HfZr2Se6 (space group P-31m) by DFT-LDA → formation energy -1.41 eV/atom
MgSiO3 (space group C2/m) by MACE-MPA-0 (machine-learned potential) → formation energy -2.73 eV/atom; vs experimental value: MgSiO3 (enstatite, Pbca): formation enthalpy = -1545.6 kJ/mol, or -3.2038 eV/atom (298 K, assessed for consistency with phase equilibria)
molybdenum iron cobalt boride (Mo4FeCoB4) (space group P4/m) by SevenNet-l3i5 (machine-learned potential) → formation energy -0.42 eV/atom
ordered Ta0.5Nb0.5Ru (space group P4/mmm) by rVV10 (remark: doubtful: it includes the strain energy of another functional's geometry) → formation energy -0.25 eV/atom
VWMoSi6 (space group Fmm2) by DFT (PBE) (remark: doubtful: it includes the strain energy of another functional's geometry) → formation energy -0.40 eV/atom
Pb3ZrHfSnO9 (space group Cm) by MACE-MPA-0 (machine-learned potential) → formation energy -2.29 eV/atom
Ni3Al4 (space group C2/m) by AM05 (remark: doubtful: it includes the strain energy of another functional's geometry) → formation energy -0.36 eV/atom
hafnium niobium carbide (HfNbC2) (space group R-3m) by DFT (PBEsol) (remark: doubtful: it includes the strain energy of another functional's geometry) → formation energy -0.84 eV/atom
Sr4Te3Se (space group Pm-3m) by rSCAN (remark: doubtful: it includes the strain energy of another functional's geometry) → formation energy -2.06 eV/atom
SnSi5GeC5 (space group Pm) by DFT (PBEsol) (remark: doubtful: it includes the strain energy of another functional's geometry) → formation energy 0.21 eV/atom
ordered Hf0.5Zr1.5CSi (space group Pm) by DFT (PBEsol) → formation energy -0.52 eV/atom
LaAl2Ge2 (space group P-3m1) by DFT (PBE) → formation energy -0.47 eV/atom
YRe2GeC (space group Cmcm) by revPBE → formation energy -0.27 eV/atom
ordered HfSe1.25Te0.75 (space group Cm) by SCAN (remark: doubtful: it includes the strain energy of another functional's geometry) → formation energy -1.22 eV/atom
BaCaHfSnO6 (space group I-4) by DFT (PBEsol) → formation energy -2.83 eV/atom
sodium lanthanum zirconium oxide (NaLaZr2O6) (space group Cmmm) by r2SCAN meta-GGA → formation energy -3.42 eV/atom
In4B2As3P3 (space group P1) by DFT (PBEsol) → formation energy -0.04 eV/atom
Fe2PBr (space group P4mm), sheet, 1-layer by PBE+D3(BJ) → formation energy 0.04 eV/atom
zircon-type YVO4 by DFT (PBEsol) → formation energy -3.13 eV/atom
SnPtSe2S2, sheet by WC (remark: doubtful: it includes the strain energy of another functional's geometry) → formation energy -0.42 eV/atom
ordered TiNiSi0.75Ge0.25 (space group Pm) by DFT (PBE) → formation energy -0.80 eV/atom
ordered Sc0.5In0.25Al0.125Ga0.125N (space group Fmm2) by DFT (PBEsol) → formation energy -1.11 eV/atom
Zr4Co4Bi3Sb (space group P-43m) by DFT (PBE) → formation energy -0.52 eV/atom
Zn3P2 (space group Ia-3) by PBEsol+D3 (remark: doubtful: it includes the strain energy of another functional's geometry) → formation energy 0.00 eV/atom; vs experimental value: Zn3P2 (P42/nmc): formation enthalpy = -173 kJ/mol (give or take 0.022, from black phosphorus, at 298 K, from electromotive forces of galvanic cells)